Hf3 In3 Pd2 (space group P-62m) by DFT (r2SCAN) -> volume 20.0 A^3/atom
calcium selenogallate (CaGa2Se4) (space group Cccm) by DFT (r2SCAN) -> volume 25.5 A^3/atom [measured: CaGa2Se4 (Fddd): volume 25.00 Å³/atom (diffraction)]
Cu15Hg8ReSi8Te24S8 (space group P1) by r2SCAN+rVV10 -> volume 25.3 A^3/atom
Au4 Cu3 Ga1 (space group Pmma) by DFT (r2SCAN) -> volume 14.9 A^3/atom
Ac2 Sn4 Sr3 (space group P2_1/c) by r2SCAN+rVV10 -> volume 35.4 A^3/atom
Bi1 Cl4 Rb1 (space group P2/c) by r2SCAN+rVV10 -> volume 32.1 A^3/atom
Mg2Ge3O8 (space group C2/m) by hybrid DFT (HSE06) -> volume 10.3 A^3/atom
Li2 O3 Ta1 (space group Immm) by DFT (r2SCAN) -> volume 9.1 A^3/atom
Zn3MnFe8O16 (space group P-4m2) by r2SCAN+U -> volume 10.8 A^3/atom
Ag5 La2 Mg5 (space group Pmmm) by DFT (r2SCAN) -> volume 22.6 A^3/atom
Na3Ca2BiO6 (space group Fddd) by DFT (r2SCAN) -> volume 13.3 A^3/atom [measured: volume 13.41 Å³/atom (294 K, diffraction)]
Heusler Co2FeSn (space group Fm-3m) by DFT (r2SCAN) -> volume 13.2 A^3/atom
CaTeO3 (space group Pnma) by r2SCAN+rVV10 -> volume 14.8 A^3/atom [measured: CaTeO3 (P-1): volume 16.45 Å³/atom (275 K, diffraction)]
Be1 Te4 Zn3 (space group P-43m) by HSE06+D3 -> volume 25.9 A^3/atom
aluminum diboride (AlB2) (space group P6/mmm) by DFT (r2SCAN) -> volume 8.5 A^3/atom
Sc2TiPt3 (space group P4/mmm) by DFT (PBEsol) -> volume 16.8 A^3/atom
Cu8 Ge1 (space group I4/mmm) by DFT (PBEsol) -> volume 11.7 A^3/atom
NbCuAl (space group Amm2) by DFT (r2SCAN) -> volume 14.5 A^3/atom
InGa16Al15As32 (space group I-42m) by r2SCANh -> volume 22.9 A^3/atom
N8 Ne1 V8 (space group P-6m2), treated as non-magnetic by DFT (r2SCAN) -> volume 8.8 A^3/atom
In1 Mn2 Pd5 (space group Pbam) by DFT (r2SCAN) -> volume 15.5 A^3/atom
Zn16Al16O15N16Se (space group Cm) by r2SCANh -> volume 11.2 A^3/atom
Li5 Nb1 O5 (space group C2/m) by DFT (r2SCAN) -> volume 9.7 A^3/atom
behierite (tantalum borate) by DFT (r2SCAN) -> volume 8.8 A^3/atom [measured: volume 8.82 Å³/atom (diffraction)]
SrV2O5 (space group Pmmn) by r2SCAN+rVV10 -> volume 12.9 A^3/atom
EuTiO3 (space group Pm-3m) by r2SCAN+rVV10 -> volume 11.8 A^3/atom [measured: volume 11.91 Å³/atom (diffraction)]
Bi1 Y2 (space group I4/mmm) by DFT (r2SCAN) -> volume 29.8 A^3/atom
Ga8 Pd16 V1 Zr7 (space group Fm-3m), treated as non-magnetic by DFT (r2SCAN) -> volume 16.2 A^3/atom
In1 Sb1 Se3 (space group Cmc2_1) by r2SCAN+rVV10 -> volume 26.8 A^3/atom
Pt2 Y1 Zn9 (space group I4_1/amd) by DFT (r2SCAN) -> volume 15.6 A^3/atom
Ge1 O4 Sn1 (space group Cmmm) by rev-vdW-DF2 -> volume 10.9 A^3/atom
Ag3 Pt12 Ta1 (space group P4/mmm) by DFT (r2SCAN) -> volume 15.6 A^3/atom